First-principles data

Q: What does r²SCAN+rVV10 give for BaLaAlO4 (P212121)?
A: The average volume per atom is 14.8 Å³ per atom.

Task: estimate the r²SCAN result for TiNb5C6 (C2/m).
Answer: average volume per atom 11.1 Å³ per atom

Q: What does r²SCAN give for SrLa₂O₄ (Fd3̄m, No. 227)?
A: The average volume per atom is 19.6 Å³ per atom.

Task: estimate the r²SCAN result for Gd₄Mg₃Co₂ (P2/m, No. 10).
Answer: average volume per atom 24.8 Å³ per atom

Q: What does r²SCAN give for Ti4O (Pmmm)?
A: The average volume per atom is 14.1 Å³ per atom.

Task: estimate the r²SCAN+D4 result for chalcostibite-type CuSbSe₂.
Answer: average volume per atom 23.6 Å³ per atom

Q: What does r²SCAN give for Sc₂Ir₁₂Si₇ (P6̄, No. 174)?
A: The average volume per atom is 14.6 Å³ per atom.

Q: What does r²SCAN give for Au₂RhIn (P4mm, No. 99)?
A: The average volume per atom is 17.3 Å³ per atom.

Task: estimate the HSE06 result for Mg₄ZnSe₅ (R3m, No. 160).
Answer: average volume per atom 25.7 Å³ per atom

In experiments on FeSe2 (Pnnm), the volume is 16.48 Å³/atom (50 K, diffraction).
Q: What does r²SCAN give for FeSe₂ (Pa3̄, No. 205)?
A: The average volume per atom is 16.0 Å³ per atom.

Task: estimate the r²SCAN result for Mg₃Rh₃Sn (R3̄m, No. 166).
Answer: average volume per atom 17.0 Å³ per atom

Q: What does r²SCAN+rVV10 give for Ce₂Ag₅CdTe₆ (P1, No. 1)?
A: The average volume per atom is 28.8 Å³ per atom.

Experimentally, Mg3(PO4)2 (P21/c) has a volume of 12.24 Å³/atom (296 K, diffraction).
Task: estimate the r²SCAN+rVV10 result for farringtonite Mg₃(PO₄)₂ (P2₁/c, No. 14).
Answer: average volume per atom 12.0 Å³ per atom

Task: estimate the r²SCAN+rVV10 result for Zn₄SeS₃ (R3m, No. 160).
Answer: average volume per atom 20.1 Å³ per atom

Task: estimate the r²SCANh result for Sr15PdGe16O48 (I4/mmm) (no spin).
Answer: average volume per atom 10.9 Å³ per atom

Task: estimate the r²SCAN result for W₂O₅ (Cmmm, No. 65).
Answer: average volume per atom 13.2 Å³ per atom